According to DFT (r2SCAN), triclinic Ag2 Ba1 S2 Se1 Sn1 Te1 (P1, #1) has a hole mass (harmonic mean over directions) of 0.415 m_e.
Experiment gives Ge1 Hg2 Te4 (I-4) a hole mass of 0.21 m_e (polycrystal, 323 K, density-of-states mass from Seebeck and Hall data). At the DFT (r2SCAN) level, orthorhombic Ge1 Hg2 Te4 (Fmm2, #42) shows a hole mass (harmonic mean over directions) of 0.173 m_e.
At the DFT-PBEsol level, monoclinic Al2 Ga2 In1 N6 Y1 (C2, #5) shows a hole mass (harmonic mean over directions) of 1.194 m_e, a shear modulus (Hill average) of 63.22 GPa, a Young's modulus (Hill average) of 168.2 GPa, a highest zone-centre vibration of the computed cell of 690.0 cm⁻¹, an energy of mixing from InGaAlN3 and YGaAlN3 in the Imm2 structure of -13.26 meV/atom and a Poisson's ratio (Hill average) of 0.330.
According to DFT-PBEsol, Ag2O3 (Fdd2) has a hole mass (harmonic mean over directions) of 2.782 m_e.
According to MVS, trigonal Br6 Li2 Th1 (P-31m, #162) (remark: doubtful) has a hole mass (harmonic mean over directions) of 1.398 m_e.
At the DFT (LDA) level, ScInS3 (Cmc21) shows a hole mass (harmonic mean over directions) of 0.496 m_e.
According to DFT-PBEsol, orthorhombic Ga1 S2 Tl1 (I222, #23) has a hole mass (harmonic mean over directions) of 0.492 m_e and a highest zone-centre vibration of the computed cell of 337.0 cm⁻¹.
According to MS0, monoclinic ordered MgGe0.5Si0.5O3 (P21/c, #14) has a hole mass (harmonic mean over directions) of 1.580 m_e.